DFT results

When Sr3MnN3 (space group P63/m) is calculated with r2SCAN, the ΔH_f is -0.88 eV atom⁻¹.
We ran r2SCAN on MgRhBi (space group Pnma) and found that its calculated bandgap energy is 0.00 eV.
When BeCO3 (space group P21) is calculated with HSE06, the ΔH_f is -1.88 eV atom⁻¹. As measured, BeCO3 (phase not stated) has a formation enthalpy of -1025.1 kJ/mol (298.15 K).
When EuHBr (space group P4/nmm) is calculated with r2SCAN, the maximum on-site magnetic moment is 6.73 μB, the spontaneous magnetization is 1.31 T and the energy of the lowest non-ferromagnetic order relative to the ferromagnetic state is 2 meV per magnetic atom.
We ran r2SCAN on La3NF6 (space group Imm2) and found that its magnetization M is 0.00 μB per atom.
We ran HSE06 with spin-orbit coupling on La2PdPtBi2 (space group P-4m2) and found that its calculated bandgap energy is 0.00 eV.
We ran r²SCAN0 on Li2CO3 (space group Cc) and found that its ΔH_f is -1.99 eV atom⁻¹. In experiments on Li2CO3 (C2/c), the formation enthalpy is -1215 kJ/mol, or -2.0988 eV/atom (298 K).
When Ni3Fe2Te2O12 (space group R3) is calculated with r2SCAN, the volume per atom is 10.3 Å3/atom.
We ran PBE on CsInSn2S6 (space group P-31m) and found that its volume per atom is 31.8 Å3/atom.
When MnF3 (space group P4/mbm) is calculated with r²SCAN+U, the volume per atom is 14.0 Å3/atom. Measurements on MnF3 (C2/c) find a volume of 12.55 Å³/atom (diffraction).
When AgAuS (space group C2/m) is calculated with r²SCAN+rVV10, the volume per atom is 19.9 Å3/atom.
When OsSb2 (space group Pnnm) is calculated with PBE, the crystal density is 10.88 g/cc, the energy above the convex hull of competing phases is 9 meV/atom and the cohesion energy is 4.59 eV atom⁻¹. Measurements on it find a density of 11.31 g/cm³ (loellingite).